Simulation summary

crystal  space group  theory  result  measured
Hf5TaSn2B  #38  r2SCAN  magnetic moment 0.00 μB/atom  -
Sr3N2Te  P21/m  r2SCAN  magnetic moment 0.00 μB/atom  -
Sc2MnFeSi2  Pmc21  r2SCAN  highest magnetic moment on any atom 3.31 μ_B; spontaneous magnetization 0.00 T; magnitude of the spin polarisation P at the Fermi energy 0.0 %; energy by which FM order is favored over the best competing order -71.3 meV per magnetic atom  -
NaHSe  Ama2  r2SCAN  calculated density 2.59 g cm⁻³; E_compound − E_competing phases 8 meV atom⁻¹; E_coh 2.68 eV atom⁻¹  -
magnesium potassium phosphate  #14  r2SCAN  ΔHf -2.72 eV atom⁻¹  -
NaCu2NbS4  #40  PBE  V/N 24.9 Å³/atom  volume 23.40 Å³/atom (150 K, diffraction)
BaMgAsH  P3m1  DD-RSH-CAM with spin-orbit coupling  calculated bandgap 2.65 eV  -
Lu2NiCoO6  P21/c  r2SCAN+U  highest magnetic moment on any atom 1.57 μ_B; spontaneous magnetization 0.34 T; energy by which FM order is favored over the best competing order 28 meV per magnetic atom  -
K2MnSe2  Ibam  r2SCAN+rVV10  highest magnetic moment on any atom 4.16 μ_B; spontaneous magnetization 0.00 T; energy by which FM order is favored over the best competing order -169.9 meV per magnetic atom  -
potassium lithium molybdate  #173  PBE  calculated density 2.67 g cm⁻³; E_compound − E_competing phases -3 meV atom⁻¹; E_coh 5.22 eV atom⁻¹  -
Mg4MnS5  I4/mmm  r2SCAN  calculated bandgap 2.36 eV  -
manganous oxide  #136  r2SCAN+U+rVV10  ΔHf -1.91 eV atom⁻¹  MnO (cubic, Fm-3m): formation enthalpy -385.1 kJ/mol (298 K)
EuPtSn  #62  r2SCAN  calculated density 11.05 g cm⁻³; E_compound − E_competing phases -78 meV atom⁻¹; E_coh 4.73 eV atom⁻¹; electronic DOS g(EF) 0.68 per eV per atom  -
SeOCl2  #2  r2SCAN+rVV10  ΔHf -0.60 eV atom⁻¹  -
Li3BiO3  #147  HSE06  calculated smallest valence-to-conduction band separation at the same k-point 4.64 eV; calculated density 4.14 g cm⁻³; E_compound − E_competing phases 46 meV atom⁻¹  -
iron monoboride  #63  r2SCAN  highest magnetic moment on any atom 1.99 μ_B; spontaneous magnetization 1.39 T; magnitude of the spin polarisation P at the Fermi energy 48 %; energy by which FM order is favored over the best competing order 40 meV per magnetic atom  FeB (Pnma): ordered moment 1.1 μB (for Fe, 4 K, magnetisation), saturation moment per atom 0.549 μB (powder, magnetometry)
NaMn2O3  C2/m  r2SCAN  calculated density 4.75 g cm⁻³; E_coh 4.63 eV atom⁻¹; electronic DOS g(EF) 0.112 per eV per atom  -
NaTlTc2O8  #82  r2SCAN  calculated density 4.76 g cm⁻³; E_coh 4.80 eV atom⁻¹  -
Zr2V3Co  #194  PBE  calculated density 6.85 g cm⁻³; E_compound − E_competing phases 9 meV atom⁻¹; E_coh 5.74 eV atom⁻¹; electronic DOS g(EF) 1.17 per eV per atom  -
BaBeSiO4  Cm  r2SCAN  calculated density 4.14 g cm⁻³; E_compound − E_competing phases 8 meV atom⁻¹; E_coh 6.31 eV atom⁻¹  -
Ac2Ni2O5  #55  r2SCAN+U  V/N 13.5 Å³/atom  -
Rb2MnBr4  #139  r2SCAN+rVV10  V/N 33.6 Å³/atom  -
BaPt4Se6  #12  r2SCAN  V/N 24.8 Å³/atom  -
CsCuBr2  #63  HSE06 under pressure (with r2SCAN+rVV10's cells and pressures)  volume deformation potential aV of the smallest direct HSE06 gap -2.66 eV  -